Calculated properties

TaS2 (R-3m), sheet, 5 layers by PBE+D3(BJ) => E<sub>vac</sub> − E<sub>F</sub> 5.10 eV [experimental value: TaS2 (P63/mmc): work function = 5.6 eV]
Mn<sub>2</sub>B (I4/mcm, tetragonal), (101) surface plane, 4.8 Å thick film by DFT (r2SCAN) (remark: doubtful) => E<sub>vac</sub> − E<sub>F</sub> 4.60 eV
CoRu (R-3m), (11-20) surface, 9.0 Å film by DFT (r2SCAN) (remark: doubtful) => E<sub>vac</sub> − E<sub>F</sub> 4.42 eV
YbGePI (R3m, rhombohedral), sheet, layer count 2 by rev-vdW-DF2 (remark: doubtful) => E<sub>vac</sub> − E<sub>F</sub> 5.71 eV
TiGeSi (Fdd2, orthorhombic), (010) surface plane, 10.8 Å thick film by RPBE => E<sub>vac</sub> − E<sub>F</sub> 3.60 eV
TaN, (11-20) film, about 7 Å thick by HSEsol (remark: doubtful: this k-mesh is coarse for a metal) => E<sub>vac</sub> − E<sub>F</sub> 4.73 eV
Mo<sub>3</sub>KTe<sub>3</sub> (P6<sub>3</sub>/m, hexagonal), (0001) surface plane, 11.4 Å thick film by DFT (PBEsol) => E<sub>vac</sub> − E<sub>F</sub> 4.41 eV
GaAu, (001) film, thickness t ≈ 9 Å by DFT (PBEsol) => E<sub>vac</sub> − E<sub>F</sub> 4.30 eV
WC-type NbN (P-6m2, hexagonal), (11-20) surface plane, 10.3 Å thick film by r²SCAN+SOC => E<sub>vac</sub> − E<sub>F</sub> 4.11 eV [experimental value: NbN (phase not stated): work function = 3.92 eV]
CoTiSi (Pnma, orthorhombic), (001) surface plane, 10.4 Å thick film by RPBE => E<sub>vac</sub> − E<sub>F</sub> 3.61 eV
SiC (P6<sub>3</sub>/mmc, hexagonal), (10-10) surface plane, 9.9 Å thick film by DFT (PBEsol) => E<sub>vac</sub> − E<sub>F</sub> 6.05 eV [experimental value: SiC (phase not stated): work function = 3.5 eV (effective Richardson value, thermionic emission)]
D0a Ni<sub>3</sub>Nb, (100) surface plane, 4.2 Å thick film by DFT (r2SCAN) => E<sub>vac</sub> − E<sub>F</sub> 4.80 eV
PdPtGeSi (Pmn2<sub>1</sub>, orthorhombic), (100) surface plane, 7.1 Å thick film by optB88-vdW => E<sub>vac</sub> − E<sub>F</sub> 4.72 eV
L12 PtFe<sub>3</sub> (Pm-3m, cubic), (111) surface plane, 4.2 Å thick film by DFT (PBE) => E<sub>vac</sub> − E<sub>F</sub> 4.73 eV
CaSb2, (010) film, about 9 Å thick, with Eu for the outermost Ca by HSE03 (remark: doubtful: this k-mesh is coarse for a metal) => E<sub>vac</sub> − E<sub>F</sub> 3.76 eV
ScSbS<sub>3</sub>, Pb on the Sc site in a sheet, x_Pb = 25% by DFT (PBEsol) (remark: doubtful) => E<sub>vac</sub> − E<sub>F</sub> 6.12 eV
AlB2-type ScB<sub>2</sub>, (11-20) surface plane, 7.8 Å thick film by DFT (PBEsol) => E<sub>vac</sub> − E<sub>F</sub> 3.73 eV [experimental value: work function = 5 eV (single crystal, (11-20) face, synchrotron X-ray photoemission)]
SnPdTh (F-43m, cubic), (110) surface plane, 11.9 Å thick film by hybrid DFT (HSE06) => E<sub>vac</sub> − E<sub>F</sub> 3.64 eV
ZnRu<sub>2</sub>Ge (P4/mmm, tetragonal), (110) surface plane, 6.3 Å thick film by DFT (r2SCAN) => E<sub>vac</sub> − E<sub>F</sub> 4.71 eV
fcc La (Fm-3m), (110) surface, 10.9 Å film by DFT (PBEsol) => E<sub>vac</sub> − E<sub>F</sub> 2.89 eV [experimental value: La (A3 (hexagonal), P63/mmc): work function = 3.3 eV (thermionic emission)]
B2 AuY, (110) surface plane, 12.7 Å thick film by revPBE => E<sub>vac</sub> − E<sub>F</sub> 3.17 eV
NiLiP, (100) film, thickness ≈ 8 Å, indices referred to the ordered cell, Cd substituted for the outermost Li by DFT (PBEsol) => E<sub>vac</sub> − E<sub>F</sub> 4.63 eV
In (P6<sub>3</sub>/mmc, hexagonal), (0001) surface plane, 13.6 Å thick film by DFT (PBEsol) => E<sub>vac</sub> − E<sub>F</sub> 3.98 eV [experimental value: In (I4/mmm): work function = 4.06 eV (photoemission)]
WSTe (R3m, rhombohedral), sheet, layer count 3 by BLYP (remark: doubtful) => E<sub>vac</sub> − E<sub>F</sub> 5.47 eV